DFT results

WZ InP, Te incorporated on the In sublattice, on 1 of 24 sublattice sites; HSE; calculated widest DOS gap near the Fermi level E<sub>F</sub> 0.816 eV; calculated energy gap between occupied and unoccupied states 0.816 eV; total spin moment per cell 1 Bohr magnetons; maximum local spin moment 0.278 Bohr magnetons; vs observed: InP (P63mc): band gap = 1.42 eV (nanostructure, 300 K, photoluminescence)
orthorhombic BaGe<sub>2</sub>, La incorporated on the Ba sublattice (9-fold site), on 1 of 16 sublattice sites; rMS-RPBEl; calculated widest DOS gap near the Fermi level E<sub>F</sub> 0.417 eV; calculated energy gap between occupied and unoccupied states 0.000 eV; vs observed: undoped BaGe2 (orthorhombic, Pnma): band gap = 1.0 eV
K2AgCoH6 (P-3m1), neutral Ag-on-K antisite, 30-atom cell; HSE; calculated widest DOS gap near the Fermi level E<sub>F</sub> 3.098 eV; calculated energy gap between occupied and unoccupied states 3.098 eV
ordered In<sub>0.125</sub>Ga<sub>0.875</sub>P<sub>0.25</sub>As<sub>0.75</sub> (Cm), Bi incorporated on the As sublattice (site 3 of 6), on 1 of 12 sublattice sites; HSE; calculated widest DOS gap near the Fermi level E<sub>F</sub> 0.864 eV; calculated energy gap between occupied and unoccupied states 0.864 eV
ordered Mg<sub>0.75</sub>Hg<sub>0.25</sub>S (Cmmm), neutral Hg-on-S antisite defect (next to 2 Hg and 4 Mg), cell size N<sub>atoms</sub> = 32; r²SCAN; calculated widest DOS gap near the Fermi level E<sub>F</sub> 0.731 eV; calculated energy gap between occupied and unoccupied states 0.039 eV
beta-Ge3N4 (P63/m); r²SCAN; calculated widest DOS gap near the Fermi level E<sub>F</sub> 2.607 eV; calculated energy gap between occupied and unoccupied states 2.607 eV
AcYTl2Se4 (P2/m), Hg substituting for Tl (site 1 of 2), 1 in 8; HSE (remark: doubtful: a hybrid seldom loses a moment, so this one has probably kept a false state from its start); calculated widest DOS gap near the Fermi level E<sub>F</sub> 1.375 eV; calculated energy gap between occupied and unoccupied states 0.000 eV; total spin moment per cell 0.000 Bohr magnetons; maximum local spin moment 0.000 Bohr magnetons
H<sub>2</sub>CuSeO<sub>5</sub> (P-1), neutral H vacancy (site 2 of 2), cell size N<sub>atoms</sub> = 36; r2SCANh (remark: doubtful); calculated widest DOS gap near the Fermi level E<sub>F</sub> 1.408 eV
KTaO3 (C2/m); HSE; calculated widest DOS gap near the Fermi level E<sub>F</sub> 5.727 eV; calculated energy gap between occupied and unoccupied states 5.727 eV; vs observed: KTaO3 (perovskite, Pm-3m): band gap = 3.6 eV
orthorhombic SiS<sub>2</sub>, Pb incorporated on the Si sublattice, with 25% lead; r2SCAN+D3(BJ) (remark: doubtful: it relaxed to a cell whose proportions differ from the given one's by over 8%); calculated widest DOS gap near the Fermi level E<sub>F</sub> 1.739 eV; calculated energy gap between occupied and unoccupied states 1.233 eV
InGa<sub>5</sub>P<sub>2</sub>As<sub>4</sub> (Pmm2); GGA-PBEsol; calculated widest DOS gap near the Fermi level E<sub>F</sub> 0.509 eV; calculated energy gap between occupied and unoccupied states 0.509 eV
ordered Hg<sub>0.25</sub>Zn<sub>0.75</sub>S<sub>0.5</sub>Se<sub>0.5</sub> (P3m1), neutral S self-interstitial, cell size N<sub>atoms</sub> = 48; HSE; calculated widest DOS gap near the Fermi level E<sub>F</sub> 0.957 eV; calculated energy gap between occupied and unoccupied states 0.957 eV
cubic TlMnCl<sub>3</sub>, Cu incorporated on the Mn sublattice, on 1 of 6 sublattice sites; HISS; calculated widest DOS gap near the Fermi level E<sub>F</sub> 2.604 eV; calculated energy gap between occupied and unoccupied states 1.554 eV; total spin moment per cell 4 Bohr magnetons; maximum local spin moment 4.585 Bohr magnetons
Li3NbO4 (I-43m), Zn substituting for Li, 1 in 12; HSE; calculated widest DOS gap near the Fermi level E<sub>F</sub> 3.328 eV; calculated energy gap between occupied and unoccupied states 1.474 eV; total spin moment per cell 1 Bohr magnetons; maximum local spin moment 0.461 Bohr magnetons
beta-B<sub>3</sub>Si; HISS; calculated widest DOS gap near the Fermi level E<sub>F</sub> 2.518 eV; calculated energy gap between occupied and unoccupied states 2.518 eV; vs observed: band gap = 2.0 eV (diffuse reflectance)
La2BiFeO6 (R3); DD-RSH-CAM; calculated widest DOS gap near the Fermi level E<sub>F</sub> 4.507 eV; calculated energy gap between occupied and unoccupied states 4.507 eV; maximum local spin moment 4.401 Bohr magnetons